Experimentally, Sb2S3 (Pnma) has a volume of 24.37 Å³/atom (diffraction). Within LDA, antimony(III) sulfide (P21/m) is found to have a cell volume per atom of 23.6 Å3/atom. Within OFR2, V2Pt2Se5Te3 (P3m1) (remark: doubtful: it includes the strain energy of another functional's geometry) is found to have a ΔEf of -0.49 eV per atom.